Compound  Symmetry  System  Functional  Volume [Å³/atom]  measured
hcp Ni  P6₃/mmc  +1.5% isotropic strain within the (0001) plane  revPBE  11.2  unstrained Ni (Fm-3m): volume = 10.94 Å³/atom (293 K, diffraction)
WTa₂C₃  C2/m  +2.4% strain applied along the [010] axis  PET-OMAD-S (machine-learned potential)  10.8  -